Crystal & Symmetry & Case & Theory & Volume [Å³ per atom] & lab value \\
\hline
GaAl$_{2}$MoTe$_{6}$ & P1 & - & r2SCAN+rVV10 & 31.4 & - \\
Ir$_{2}$SiO$_{6}$ & P6$_{3}$/mcm & - & r²SCAN & 13.1 & - \\
Mn2ZnAl & P4/mmm & - & r²SCAN & 13.8 & - \\
BaTi$_{2}$Te$_{4}$ & C2/m & - & r²SCAN & 32.4 & - \\
BaHgSnTe$_{4}$ & Ama2 & NSP calculation & r2SCAN+rVV10 & 37.6 & - \\
Bi$_{2}$Tc$_{2}$O$_{7}$ & Ima2 & - & r²SCAN & 13.4 & - \\
Ba$_{2}$V$_{3}$(BF$_{4}$)F$_{18}$ & R3 & - & HSE & 30.4 & - \\
ordered ZnTe$_{0.6}$Se$_{0.4}$ & C2 & - & r2SCAN+rVV10 & 25.7 & - \\
ordered Mg$_{0.6}$Zn$_{0.4}$O & P3m1 & - & r²SCAN & 10.3 & - \\
zinc blende CuCl & - & - & r²SCAN & 19.2 & volume 19.90 Å³/atom (diffraction) \\
SrTiC & P4$_{2}$/m & - & r²SCAN & 21.6 & - \\
SnIrTeSe$_{6}$ & P$\bar{3}$1c & - & r2SCAN+rVV10 & 24.3 & - \\
Sc$_{2}$Zr$_{5}$O$_{10}$Se$_{2}$S & R3m & - & r2SCAN+rVV10 & 13.6 & - \\
Ta$_{3}$C$_{2}$O$_{2}$ & R$\bar{3}$m & - & r2SCAN+rVV10 & 11.4 & - \\
YbNbSiO$_{5}$ & P$\bar{1}$ & - & r²SCAN & 12.3 & - \\
Hf$_{2}$Ni$_{3}$Cu$_{4}$Cd$_{2}$Zn & P6$_{3}$mc & - & r²SCAN & 13.9 & - \\